First-principles data

formula & symmetry & case & theory & result & experiment \\
\hline
BiSbTe$_3$ & P2$_1$/m & - & PBE+D3(BJ) & unit-cell edge length a 7.499 Å; b lattice parameter 4.327 Å; cell parameter along the c axis 10.31 Å; D$_{calc}$ 7.296 g/cm^3; mean nearest-neighbour distance 3.034 Å; angle β between the conventional lattice vectors a and c 103.9 degrees & - \\
rutile GeO2 & P42/mnm & - & GGA-PBE & unit-cell edge length a 4.488 Å; cell parameter along the c axis 2.911 Å; D$_{calc}$ 5.928 g/cm^3; mean nearest-neighbour distance 1.903 Å; minimum interatomic distance 1.903 Å & a = 4.396 Å (298 K, X-ray powder diffraction), density = 6.239 g/cm³ (tetragonal, 298 K) \\
GeSi7 & Pm & P substituting for Si (site 6 of 14), 7.14% P & GGA-PBEsol & unit-cell edge length a 7.750 Å; b lattice parameter 3.875 Å; cell parameter along the c axis 10.73 Å; average bond length at the dopant site (4 nearest neighbors) 2.321 Å; lattice volume change on a per-atom basis -1.536 % & - \\
WO$_3$ (tungsten oxide) & Cmmm & (110) biaxial strain, ε$_∥$ = +0.75% & GGA-PBEsol & unit-cell edge length a 5.362 Å; b lattice parameter 5.416 Å; cell parameter along the c axis 3.830 Å & - \\
SnGe$_6$Pb & P3m1 & gallium incorporated on the germanium sublattice (GaGe) (site 4 of 6), 1 in every 24 substituted & LDA & unit-cell edge length a 4.138 Å; cell parameter along the c axis 13.73 Å; average bond length at the dopant site (4 nearest neighbors) 2.497 Å; lattice volume change on a per-atom basis -0.343 % & - \\
In$_2$Ga$_2$AsP$_3$ & R3m & - & GGA-PBE & unit-cell edge length a 4.088 Å; cell parameter along the c axis 40.31 Å & - \\
In$_2$GaAs$_3$ (indium gallium arsenide) & Imm2 & - & GGA-PBEsol & unit-cell edge length a 4.200 Å; b lattice parameter 12.61 Å; cell parameter along the c axis 5.956 Å; D$_{calc}$ 5.517 g/cm^3; mean nearest-neighbour distance 2.516 Å; minimum interatomic distance 2.452 Å & - \\
Sn$_2$GeSi$_3$N$_8$ & Pm & carbon incorporated on the nitrogen sublattice (CN) (site 6 of 8), C doping level: 12.5% & GGA-PBE & unit-cell edge length a 8.170 Å; b lattice parameter 3.152 Å; cell parameter along the c axis 8.357 Å; average bond length at the dopant site (3 nearest neighbors) 1.957 Å; lattice volume change on a per-atom basis 2.241 % & - \\